Simulation summary

We ran Stillinger-Weber (force field) on zinc-blende CdS in F-43m (+0.75% uniaxial strain along [111]) and found that its average volume per atom is 24.9 Å³ per atom. In experiments on unstrained CdS (F-43m), the volume is 24.81 Å³/atom (diffraction).
We ran GGA-PBE on Ag3Pt in Pm-3m, #221 and found that its average volume per atom is 17.1 Å³ per atom.
When CoPd2Ni in P4/mmm (+1.5% biaxial strain in the (110) plane) is calculated with EAM (force field), the average volume per atom is 13.4 Å³ per atom.
We ran MACE-MPA-0 (machine-learned potential) on Li2PtO2 in Immm, #71 and found that its average volume per atom is 10.9 Å³ per atom.
We ran r²SCAN on Pb2ZrTiO6 in P4mm and found that its average volume per atom is 13.7 Å³ per atom.
When TiCo2Al in P4/mmm, #123 (+3% equibiaxial strain in (110)) is calculated with EAM (force field), the average volume per atom is 13.9 Å³ per atom.
When HfF2Br2 in Cmmm is calculated with CHGNet 0.3.0+D3(BJ) (machine-learned potential), the average volume per atom is 29.2 Å³ per atom.
We ran r²SCAN+rVV10 on PdSeS in P21/c, #14 (under uniaxial strain of +1% in the [001] direction) and found that its average volume per atom is 20.7 Å³ per atom.
We ran GGA-PBEsol on BiSe3 in R3m, #160 and found that its average volume per atom is 24.7 Å³ per atom.
We ran SCAN on InGaSb2 in P3m1, #156 and found that its average volume per atom is 31.7 Å³ per atom.
We ran GGA-PBE on AlNbO4 in P-4m2, #115 (at 20 GPa) and found that its average volume per atom is 9.2 Å³ per atom.
We ran PET-OMat-S (machine-learned potential) on quadruple perovskite CaCu3Mn4O12 in Im-3, #204 and found that its average volume per atom is 10.1 Å³ per atom. In the lab, CaCu3Mn4O12 (Im-3) shows a volume of 9.49 Å³/atom (diffraction).
We ran PBE+U on KCr2Mn6O16 in P-1, #2 and found that its average volume per atom is 11.7 Å³ per atom.
We ran PBE+D3(BJ) on GaAlP2 in P3m1, #156 and found that its average volume per atom is 20.3 Å³ per atom.
We ran MACE-MPA-0 (machine-learned potential) on KNaNb2O6 in R3m, #160 and found that its average volume per atom is 13.4 Å³ per atom.
We ran PET-OMat-S (machine-learned potential) on CoNiPBr in P3m1 and found that its average volume per atom is 18.3 Å³ per atom.
When AlBNP in P-6m2 (+2% uniaxial strain along [11-20]) is calculated with RPBE+D3, the average volume per atom is 14.7 Å³ per atom.
We ran LDA on GeSSe in P21/m, #11 and found that its average volume per atom is 20.1 Å³ per atom.
When La2FeScO6 in P4/mmm, #123 is calculated with LDA, the average volume per atom is 11.6 Å³ per atom.
When WPtS4 in P-6m2, #187 is calculated with GFN1-xTB (tight binding), the average volume per atom is 16.7 Å³ per atom.
We ran rigid-ion Morse (force field) on cubic perovskite CaTiO3 and found that its average volume per atom is 11.4 Å³ per atom. In the lab, CaTiO3 (Pnma) shows a volume of 11.17 Å³/atom (diffraction).
We ran GGA-PBEsol on ZrTaC2 in P4/mmm, #123 (+1.6% equibiaxial strain in (001)) and found that its average volume per atom is 12.1 Å³ per atom.
When Sc2InN3 in I4/mmm, #139 is calculated with r²SCAN, the average volume per atom is 11.9 Å³ per atom.
When Sn5Pb7Si4 in P3m1, #156 is calculated with GGA-PBEsol, the average volume per atom is 32.9 Å³ per atom.
When NiAs-type MoN is calculated with MACE-MPA-0 (machine-learned potential), the average volume per atom is 10.3 Å³ per atom. As measured, MoN (P63mc) has a volume of 10.01 Å³/atom (diffraction).
We ran PET-OMat-S (machine-learned potential) on ZrSn3S8 in R-3m, #166 (under uniaxial strain of +0.8% in the [0001] direction) and found that its average volume per atom is 24.5 Å³ per atom.
When ZrPtSe4 in P-3m1 (+0.8% biaxial strain in the (0001) plane) is calculated with PBE+D3(BJ), the average volume per atom is 22.5 Å³ per atom.
We ran PBE+D3(BJ) on Ga2InB3N6 in P3m1, #156 and found that its average volume per atom is 10.9 Å³ per atom.
We ran LDA on Cs2S3 in Cmc21, #36 and found that its average volume per atom is 30.4 Å³ per atom. Measurements on it find a volume of 34.21 Å³/atom (diffraction).
When BaCaHf2O6 in I-42m, #121 (at 3 GPa) is calculated with r²SCAN+D3(BJ)-ATM, the average volume per atom is 13.4 Å³ per atom.
We ran GGA-PBE on hexagonal MnPtGa in P63/mmc and found that its average volume per atom is 15.1 Å³ per atom. In the lab, MnPtGa (P63/mmc) shows a volume of 15.08 Å³/atom (diffraction).
We ran optB88-vdW on Ta3CB2 in Amm2, #38 and found that its average volume per atom is 12.2 Å³ per atom.